Simulation summary

1. Ag5As [R32], +1.6% biaxial strain in the (0001) plane: PBE+D3 (remark: doubtful: it includes the strain energy of another functional's geometry) strain energy Es 1.371 meV atom⁻¹
2. GaAlNP [Pmm2, no. 25], +1% biaxial strain in the (001) plane: r²SCAN+D3(BJ) strain energy Es 1.738 meV atom⁻¹, half-trace of the in-plane stress tensor (compression negative) 1.912 GPa
3. ordered Hf0.5Zr0.5N [P4/mmm, no. 123], -0.8% biaxial strain in the (001) plane: r2SCAN volume 11.6 Å³ per atom
4. BiSbSe3 [R3m, no. 160], +1% biaxial strain in the (0001) plane, other dimensions held: PET-OMAD-S+D3(BJ) (machine-learned potential) (remark: without LO-TO splitting) highest optical phonon frequency at Γ 195 1/cm
5. HfTe2 (hafnium telluride) [P-3m1, no. 164], at 6 GPa: PBE+D3(BJ) theoretical bandgap energy 0.00 eV
6. Hf2Si2PI [P4mm]: PET-OMAD-S (machine-learned potential) elastic stiffness constant C44 31.86 GPa
7. LiCdH2 (lithium cadmium hydride) [P4/mmm, no. 123], at 5 GPa: LDA volume 10.1 Å³ per atom
8. Zr2NTe [P4/mmm]: SevenNet-0 (machine-learned potential) G_Hill 60.20 GPa, Hill Young's modulus EH 158.4 GPa, elastic stiffness constant C11 196.3 GPa, elastic stiffness constant C12 145.0 GPa, elastic stiffness constant C13 60.80 GPa, elastic stiffness constant C33 370.6 GPa
9. ordered Hf0.5Ti0.5VSi2 [Pm, no. 6]: LDA near-Fermi-level density of states (DOS, window half-width ≈ 0.2 eV) 0.647 states/eV per atom
10. Co7SnO12 [R-3]: PBE+U highest spin moment of any atom 1.850 Bohr magnetons
11. ordered In0.5GaAl0.5O3 [R3, no. 146]: HSE06@PBE theoretical bandgap energy 4.31 eV
12. B2 IrAl [Pm-3m, no. 221]: MACE-MPA-0 (machine-learned potential) vL (polycrystal) 5.554 km/s, vt (polycrystal) 2.867 km/s, Debye temperature from elastic constants 400.0 K
13. Sc2ZnSn intermetallic [P4/mmm, no. 123]: SevenNet-l3i5 (machine-learned potential) (remark: doubtful: it relaxed to a cell whose proportions differ from the given one's by over 8%) G_Hill 13.31 GPa, Hill Young's modulus EH 37.40 GPa, elastic stiffness constant C11 86.25 GPa, elastic stiffness constant C12 58.87 GPa, elastic stiffness constant C13 61.22 GPa, elastic stiffness constant C33 66.62 GPa
14. Ga2Se3 (gallium selenide) [P6_122, no. 178]: PET-OMat-S (machine-learned potential) volume 26.5 Å³ per atom [measured: Ga2Se3 (Cc): volume 24.56 Å³/atom (diffraction)]
15. ordered Sn0.5Si0.5O2 [Cmmm, no. 65], -0.5% uniaxial strain along [100]: rigid-ion Morse (force field) strain energy Es 0.254 meV atom⁻¹, tension-positive uniaxial stress -1.611 GPa
16. La2Co3 intermetallic [Cmce, no. 64], +3% uniaxial strain along [100], other dimensions held: r2SCAN total magnetic moment per atom 0.68 μB per atom
17. FeZn2V2O8 [Cmce]: PBE+U formation energy -2.07 eV/atom
18. FeSeS [Pmn2_1, no. 31], +2.4% biaxial strain in the (100) plane, other dimensions held: PET-OMAD-S (machine-learned potential) (remark: without LO-TO splitting) highest optical phonon frequency at Γ 360 1/cm
19. cubic CsO4Cl [F-43m, no. 216]: LDA volume 18.1 Å³ per atom [measured: volume 21.01 Å³/atom (diffraction)]
20. Mn2FePtCu4 intermetallic [Pmm2, no. 25]: PBEsol total magnetic moment per atom 1.28 μB per atom
21. Sc2Ta2Al3 intermetallic [P6/mmm, no. 191], -1% biaxial strain in the (0001) plane: r2SCAN near-Fermi-level density of states (DOS, window half-width ≈ 0.2 eV) 0.533 states/eV per atom
22. InSbSeTe2, nanosheet: rSCAN IP 5.24 eV
23. Gd3Ni6Ga2 intermetallic [Im-3m, no. 229]: PBE+U lattice constant a 8.954 Å [measured: a = 8.921 Å (Ce3Ni6Si2 type)]
24. BiSb3Se6 [R3m]: PBE+D3(BJ) crystallographic density Dx 6.517 g/cc, average distance from each atom to its closest neighbor 2.850 Å, lattice constant a 4.054 Å, unit-cell edge length c 56.28 Å, mean radius of the first coordination shell around the selenium site 2.909 Å
25. Nb2VN3 (niobium vanadium nitride) [P-6m2, no. 187], +1.2% biaxial strain in the (0001) plane: r2SCAN lattice constant a 2.927 Å, unit-cell edge length c 16.73 Å, crystallographic density Dx 7.458 g/cc, average distance from each atom to its closest neighbor 2.182 Å, minimum distance from Nb to its nearest neighbors 2.216 Å, first-shell Nb bond distance (max.) 2.227 Å
26. TaTe4 (tantalum telluride) [P4/mcc, no. 124]: PET-OMat-S (machine-learned potential) volume 30.0 Å³ per atom [measured: TaTe4 (P4cc): volume 28.89 Å³/atom (diffraction)]
27. MgAg2Al intermetallic [Fm-3m, no. 225]: PBE volume 17.3 Å³ per atom
28. AuSn3 intermetallic [Pm-3m, no. 221]: rSCAN formation energy 0.19 eV/atom
29. ZrHfInC (zirconium hafnium indium carbide) [P-6m2, no. 187]: PET-OMat-S (machine-learned potential) (remark: without LO-TO splitting) highest optical phonon frequency at Γ 578 1/cm
30. wurtzite Si0.5Ge0.5: LDA (remark: without LO-TO splitting) highest optical phonon frequency at Γ 409 1/cm [measured: Si0.5Ge0.5 (diamond-type random alloy, Fd-3m): highest zone-centre phonon 490 cm⁻¹ (film, 300 K, Raman scattering)]
31. wurtzite BP [P6_3mc, no. 186]: PBE G_Hill 162.9 GPa, Hill Young's modulus EH 365.9 GPa, elastic stiffness constant C11 402.0 GPa, elastic stiffness constant C12 56.25 GPa, elastic stiffness constant C13 22.30 GPa [measured: BP (F-43m): shear modulus 157 GPa (polycrystal, derived from nanoindentation modulus and X-ray bulk modulus), Young's modulus 324 GPa]
32. Ag [C2/m, no. 12], +2.4% biaxial strain in the (001) plane, other dimensions held: LDA near-Fermi-level density of states (DOS, window half-width ≈ 0.2 eV) 0.264 states/eV per atom, Fermi-surface average of vF 14.20 10⁵ m/s, strain energy Es 15.44 meV atom⁻¹, half-trace of the in-plane stress tensor (compression negative) 5.837 GPa